crystal, space group, case, functional, remark, result, measured
Be3MnCoZn3, P-4m2, -, vdW-DF-cx, -, density of states within about 0.4 eV of the Fermi level 0.484 states/eV per atom; spin polarisation near the Fermi level 3.37 %; largest spin moment on one atom 1.842 μB, -
HfZrCrN3, P3m1, "neutral H interstitial, 24-atom cell, from the pure elements", SevenNet-l3i5 (machine-learned potential), -, formation energy 1.30 eV, -
ilmenite-type NiMnO3, -, "(0001) surface plane, 18.2 Å thick film", PBE, not the ground state, work function 4.93 eV, -
GeGa2Sb2Te7, P3m1, "Pb substituting for Ga (site 1 of 2), 1 in 8", r2SCAN, -, density of states within about 0.4 eV of the Fermi level 0.365 states/eV per atom, -
Pt2SSeTe2, "P3m1, trigonal", "(11-20) surface plane, 3.9 Å thick film", PBEsol, -, work function 4.40 eV, -
Sn3GeSSe7, "Pm, monoclinic", "isolated sheet, 2 monolayers", PBE+D3(BJ), doubtful, electron effective mass 0.32 electron masses, -
SnPb2S2Te, "P3m1, trigonal", "(11-20) surface plane, 6.5 Å thick film", HSE03, -, theoretical band gap 0.76 eV, -
vanadium(V) oxide arsenate, "Pmn21, orthorhombic", "isolated sheet, 2 monolayers", PBE+D3(BJ), -, electron affinity 7.13 eV, -
trirutile iron(III) tellurate, -, -, r2SCAN, not the ground state, magnetic moment 0.99 μB per atom, -
iron palladium, "R-3m, rhombohedral", -, SevenNet-l3i5 (machine-learned potential), -, volume 14.1 Å³ per atom, -
Ni2GeSi, "Pmc21, orthorhombic", "(010) surface plane, 5.7 Å thick film", LDA, -, density of states within about 0.2 eV of the Fermi level 0.661 states/eV per atom, -
cristobalite silicon dioxide, "P41212, tetragonal", "(101) surface plane, 8.0 Å thick film", PBE, doubtful: it includes the strain energy of another functional's geometry, surface energy 1.10 J/m², SiO2 (amorphous): mean surface energy = 0.27 J/m² (surface enthalpy)
cubic indium(III) phosphide, "F-43m, cubic", "(110) surface plane, 16.9 Å thick film", PBE, -, mean distance to the nearest neighbour 2.563 Å; distance between the film's outermost nuclei 15.21 Å; shortest distance between two atoms 2.539 Å, -
barium titanium oxide, "Pmm2, orthorhombic", at a (100) biaxial strain of -3%, PBEsol, -, theoretical widest gap near the Fermi level 1.842 eV; theoretical gap between filled and empty levels 1.842 eV, "unstrained BaTiO3 (perovskite, P4mm): band gap = 3.3 eV (approximate)"
TaSiC2, "R3m, rhombohedral", "(11-20) surface plane, 4.8 Å thick film", PBE, -, work function 4.45 eV, -
CdZn2S2Se, I-4m2, "(100) surface, 7.9 Å film", PBEsol+D3(BJ), -, ionization energy 5.83 eV, -
Zr2HfN3, "Pmmn, orthorhombic", "(010) surface plane, 6.9 Å thick film", r2SCAN, doubtful: it includes the strain energy of another functional's geometry, surface energy 1.59 J/m², -
CuRb3O2, "P21/c, monoclinic", "point defect Va_O^{×} (6-fold site), 24-atom supercell", r2SCAN, -, theoretical widest gap near the Fermi level 1.217 eV; theoretical gap between filled and empty levels 1.217 eV, -
HfTa2WO8, P-1, -, PBEsol, -, density 10.04 g/cm³; mean distance to the nearest neighbour 2.018 Å; lattice constant a 4.885 Å; lattice constant b 5.710 Å; lattice constant c 5.730 Å; mean distance from W to its 6 nearest neighbours 2.036 Å, -
AlB2-type yttrium diboride, -, "(11-20) surface plane, 8.2 Å thick film", PET-OMat-S (machine-learned potential), -, surface energy 1.90 J/m², -
In3GaAs4, "R3m, rhombohedral", -, r2SCAN, doubtful: it includes the strain energy of another functional's geometry, formation energy -0.38 eV per atom, -
Bi2GaIn, "R-3m, rhombohedral", "point defect Cd_In, 1-in-7 replacement", PBE, doubtful, lattice constant c 22.22 Å, -
Ta5HfN6, "C2/m, monoclinic", -, r2SCAN, doubtful: it includes the strain energy of another functional's geometry, formation energy -1.17 eV per atom, -
orthorhombic germanium monoselenide, -, "isolated sheet, 4 monolayers", PBEsol, -, electron affinity 3.79 eV, GeSe (Pnma): electron affinity = 4.27 eV (ionisation energy less the band gap)